Calculated properties

PBEsol predicts that gamma-CuTi ((110)-plane biaxial strain: -2.4%) has a strain normal to the (110) plane of 1.693 %.
AM05 gives B2 RuGa in Pm-3m (on the lattice of RuAl) a density of states within about 0.2 eV of the Fermi level of 0.865 states/eV per atom and a mean Fermi velocity of 4.911 10⁵ m/s.
r2SCAN gives AgInLi₂ in F-43m, No. 216 a volume of 17.5 Å³ per atom. When it is measured, the volume is 17.74 Å³/atom (diffraction).
r2SCAN gives HfTa2C3 in I4/mmm a resistivity times mean free path, ρλ (in the basal plane) of 9.562 10⁻¹⁶ Ω m², a resistivity times mean free path, ρλ (along c) of 8.655 10⁻¹⁶ Ω m², a Poisson's ratio (Hill average) of 0.206, a longitudinal speed of sound in a polycrystal of 6.613 km/s, a transverse speed of sound in a polycrystal of 4.023 km/s and an elastic Debye temperature of 586.1 K.
PET-OMat-S (machine-learned potential) gives AsNbSi in P4/nmm, No. 129 ((001)-plane biaxial strain: -3.6%) a volume of 15.6 Å³ per atom. As measured, unstrained AsNbSi (P4/nmm) has a volume of 16.04 Å³/atom (diffraction).
PBEsol predicts that ordered Cs₀.₂₅Rb₀.₇₅I in Pm-3m, No. 221 has a mean electron effective mass of 0.33 electron masses.
PBEsol predicts that RhTaW₂ in P4/mmm, No. 123 has a formation energy of 0.03 eV per atom.
revPBE gives cubic Sn₃Y a mean Fermi velocity of 6.948 10⁵ m/s.
r2SCAN predicts that alpha-ditantalum carbide (pressurized to 3 GPa) (remark: doubtful) has a Drude plasma energy (along c) of 4.113 eV.
WC predicts that D022 tantalum trialuminide has a volume of 15.6 Å³ per atom. Measurements on TaAl3 (I4/mmm) find a volume of 15.75 Å³/atom (293 K, diffraction).
PBE predicts that CdTe (cadmium(II) telluride) has a calculated smallest direct gap of 0.584 eV. In the lab, it shows a band gap of 1.43 eV (zincblende, 298 K).
LDA predicts that ordered GaP₀.₅As₀.₅ in P-4m2, No. 115 (same cell size and shape as Al₂PAs) has a calculated band gap of 0.95 eV. As measured, unstrained GaP0.5As0.5 (alloy, F-43m) has a band gap of 2.0 eV (300 K).
PBE+D3(BJ) gives cuprite (red copper oxide) (under uniaxial strain of +1% in the [001] direction) (remark: without LO-TO splitting) a highest zone-center phonon frequency of 644 cm⁻¹. In the lab, unstrained Cu2O (cuprite, Pn-3m) shows a highest zone-centre phonon of 605 cm⁻¹ (single crystal, infrared reflectance with Kramers-Kronig transformation).
WC gives ZnSe (zinc monoselenide) (under uniaxial strain of +2% in the [001] direction) a calculated band gap of 1.13 eV. In experiments on unstrained ZnSe (zincblende, F-43m), the band gap is 2.67 eV.
r2SCAN gives α-GeTe in R3m (+0.75% biaxial strain in the (0001) plane) a strain normal to the (0001) plane of -0.774 %.
r²SCAN+SOC predicts that MoNSiW in Pmm2, No. 25 has a volume of 12.8 Å³ per atom.
r2SCAN predicts that gamma-titanium monoaluminide (pressurized to 20 GPa) has a resistivity times mean free path, ρλ (in the basal plane) of 7.464 10⁻¹⁶ Ω m² and a resistivity times mean free path, ρλ (along c) of 9.725 10⁻¹⁶ Ω m².
AM05 gives BGaPSb in P3m1, No. 156 a hole mass (harmonic mean over directions) of 0.233 m_e.
PBEsol gives Ru2Pt in P-3m1 an elastic constant C13 of 159.2 GPa, an elastic constant C33 of 582.2 GPa, an elastic constant C44 of 143.0 GPa, a Drude plasma energy (mean over directions) of 8.061 eV, a Drude plasma energy (in the basal plane) of 8.861 eV and a Drude plasma energy (along c) of 6.157 eV.
LDA gives ordered AlAs₀.₅Sb₀.₅ in P-4m2, No. 115 a mean electron effective mass of 0.11 electron masses.
PET-OMat-S (machine-learned potential) gives beta1-AlCu₃ ((001)-plane biaxial strain: +1.6%) an energy relative to the unstrained cell of 0.911 meV/atom and a mean in-plane stress, positive in tension of 0.850 GPa.
PBE predicts that γ-ZrH in P42/mmc has a density of states within about 0.2 eV of the Fermi level of 0.541 states/eV per atom, a mean Fermi velocity of 3.117 10⁵ m/s, a Drude plasma energy (mean over directions) of 3.991 eV, a Drude plasma energy (in the basal plane) of 3.287 eV, a Drude plasma energy (along c) of 5.117 eV and a resistivity times mean free path, ρλ (mean over directions) of 12.86 10⁻¹⁶ Ω m².
PET-OMAD-S (machine-learned potential) predicts that delafossite LaCuO2 in R-3m has a bulk modulus of 115 GPa. Experiment gives it a bulk modulus of 154 GPa (delafossite, rhombohedral, powder, high-pressure XRD).
PBEsol gives NbP in I41md (at 3 GPa) a shear modulus (Hill average) of 117.4 GPa, a Young's modulus (Hill average) of 298.1 GPa, an elastic constant C11 of 364.4 GPa, an elastic constant C12 of 180.8 GPa, an elastic constant C13 of 146.4 GPa and an elastic constant C33 of 288.4 GPa. In the lab, NbP (tetragonal non-centrosymmetric, I41md) at ambient pressure shows a C11 of 350 GPa (single crystal, 77 K, ultrasound pulse-echo). In the lab, NbP (tetragonal, I41md) at ambient pressure shows a C33 of 280 GPa (1.8 K, ultrasound pulse-echo with density).
WC gives Cu₂La in P6/mmm, No. 191 a volume of 19.9 Å³ per atom. Experimentally, Cu2La (P6/mmm) has a volume of 20.76 Å³/atom (diffraction).
SevenNet-l3i5 (machine-learned potential) predicts that CHfNZr in P3m1, No. 156 has a volume of 12.6 Å³ per atom.
PBE predicts that B1 hafnium(IV) carbide has a volume of 12.5 Å³ per atom.
PBEsol predicts that ordered Sc₀.₂₅Al₀.₇₅N in Pm-3m, No. 221 has a volume of 9.2 Å³ per atom.
PBEsol predicts that delafossite copper indium oxide has a calculated smallest direct gap of 0.691 eV.
r2SCAN predicts that RuWMo2 in Fm-3m (on the lattice of TaWMo2) has a density of states within about 0.2 eV of the Fermi level of 1.274 states/eV per atom, a mean Fermi velocity of 3.927 10⁵ m/s, a Drude plasma energy (mean over directions) of 7.022 eV and a resistivity times mean free path, ρλ (mean over directions) of 5.355 10⁻¹⁶ Ω m².
PBE predicts that AsCMoTa in P3m1, No. 156 has a density of states within about 0.2 eV of the Fermi level of 0.383 states/eV per atom and a mean Fermi velocity of 3.094 10⁵ m/s.
optB88-vdW predicts that AgLaSb₂ in P4/nmm, No. 129 (remark: doubtful) has a density of states within about 0.2 eV of the Fermi level of 0.300 states/eV per atom.